Task: estimate the DFT (r2SCAN) result for A15 V3Ir in Pm-3n.
Answer: v_F 4.35 10⁵ m/s

Task: estimate the DFT (r2SCAN) result for Ga1 Ni1 Zr1 in P-62m.
Answer: theoretical density 7.82 g/cm^3, ΔE vs. competing phases -45 meV per atom, E_coh per atom 5.09 eV atom⁻¹ and N(E_F) 0.29 per eV per atom

Task: estimate the an optimally tuned hybrid with spin-orbit coupling result for K1 Sc1 Se2 in R-3m.
Answer: calculated electronic band gap 2.8 eV

Q: What does rev-vdW-DF2 give for Ge1 I2 Te3 in R-3m?
A: The E_f is -0.1 eV atom⁻¹.

Task: estimate the r2SCAN+rVV10, at 0 K, by one route result for Br1 Cl3 I1 Nb1 in P2_1.
Answer: spontaneous polarization P_s 27.9 μC cm⁻²

Q: What does DFT (r2SCAN) give for potassium sodalite (K4Al3Si3O12Cl)?
A: The calculated smallest direct band-gap energy E_g,dir is 5.20 eV.

Task: estimate the DFT (r2SCAN) result for B2 Ba1 O6 Th1 in R-3.
Answer: theoretical density 5.38 g/cm^3, ΔE vs. competing phases 43 meV per atom and E_coh per atom 6.98 eV atom⁻¹

Q: What does r2SCAN, from the optical spectrum give for Ag5 Cd8 Pd3 in P4/mmm?
A: The intraband plasma frequency is 7.76 eV.

Task: estimate the DFT-PBEsol result for F3 Li1 Na2 in C2/c.
Answer: E_f -2.7 eV atom⁻¹

Task: estimate the DFT (r2SCAN) result for La1 Rh1 S3 in Cmcm.
Answer: ε_∞ (r2SCAN) 14.77

Q: What does DFT (r2SCAN) give for In2 S1 Se3 Zn1 in Amm2?
A: The electron DOS mass is 0.16 m_e, the lightest principal electron mass is 0.15 m_e, the m*_e along the heaviest axis is 0.18 m_e, the splitting between the lowest and next conduction bands at the conduction band minimum is 0.84 eV, the hole density-of-states effective mass (r2SCAN) is 1.29 m_e and the lowest hole effective mass in any crystal direction is 0.34 m_e.

Experiment gives MnPt5As (P4/mmm) a saturation moment per atom of 0.5059 μB (tetragonal MgPt5As-type, powder, 1.8 K, field-dependent magnetisation).
Q: What does DFT (r2SCAN) give for MnPt5As in P4/mmm?
A: The largest local moment is 4.20 μB, the magnetic polarization J is 0.50 T, the absolute value of the spin polarization at E_F is 21 % and the magnetic energy difference ΔE = E_other − E_FM (lowest-energy other order) is 21 meV per magnetic atom.

Task: estimate the r2SCAN+rVV10 result for Cs2PdSe2 in Ibam.
Answer: V/N 35 A^3/atom

Q: What does r2SCAN, for the best-conducting or the mean polarisation give for Bi2 Sn1 Te2 in I4/mmm?
A: The lowest plasmon energy for the most conductive or the average polarisation is 5.56 eV.

Q: What does DFT (r2SCAN) give for K2CuP in Cmcm?
A: The theoretical density is 2.75 g/cm^3 and the ΔE vs. competing phases is -33 meV per atom.

Task: estimate the at 0 K, r2SCAN result for Ag1 Al1 Se4 Si1 in I-4.
Answer: max. clamped EO coefficient r_ij 3.89 pm/V, highest clamped EO figure of merit n³r 55.2 pm/V and best-direction ratio of clamped n³r to the dielectric constant along the field 6.69 pm/V

Q: What does r2SCAN+rVV10 give for RaCaGe in P4/nmm?
A: The theoretical density is 5.35 g/cm^3, the ΔE vs. competing phases is -44 meV per atom and the E_coh per atom is 3.31 eV atom⁻¹.

Task: estimate the DFT (r2SCAN) result for In1 Rh2 Zn1 in Fm-3m.
Answer: V/N 15 A^3/atom

Task: estimate the r2SCAN+rVV10 result for Ba1 F4 Hg2 Rb2 in Cmmm.
Answer: theoretical density 5.75 g/cm^3 and E_coh per atom 3.47 eV atom⁻¹

Task: estimate the self-consistent phonons (a learned potential corrected by PBEsol, on DFT's structure as the potential relaxed it when warm) result for Cu1 Sc1 Se1 Te1 in P2_1/m (temperature: 300).
Answer: lowest static phonon frequency in the superlattice at 300 K (SCPH, PBEsol-corrected potential) 22 cm-1, static-limit frequency of the softest cell-doubling zone-boundary mode at 300 K from SCPH with a PBEsol-corrected interatomic potential 25 cm-1, static frequency of the lowest zone-center optical phonon at 300 K (SCPH, PBEsol-corrected potential) 68 cm-1, σ^A (300 K, with ZPM, SCPH, PBEsol-corrected MLIP) 0.28, V_atom (300 K, SCPH, PBEsol-corrected machine-learned force field) 23.96 A^3/atom and SCPH phonon free energy at 300 K using a machine-learned potential corrected to PBEsol -34.2 meV per atom

Q: What does DFT (r2SCAN) give for F4 K3 Tl1 in Fmm2?
A: The theoretical density is 4.20 g/cm^3 and the ΔE vs. competing phases is 14 meV per atom.

Task: estimate the DFT (r2SCAN) result for BaZn3S4 in I-4m2.
Answer: theoretical density 4.43 g/cm^3 and E_coh per atom 3.56 eV atom⁻¹

Task: estimate the optB86b-vdW result for BaAg2S2 in P-3m1.
Answer: theoretical density 5.88 g/cm^3 and ΔE vs. competing phases 15 meV per atom

Q: What does G0W0@r2SCAN (with r2SCAN's spin-orbit coupling added) give for Li2 Pb1 S4 Sn1 in I-42m?
A: The calculated spin-orbit-corrected G0W0 minimum direct gap is 2.58 eV and the calculated minimum direct gap minus fundamental gap from G0W0 with spin-orbit coupling is 0.10 eV.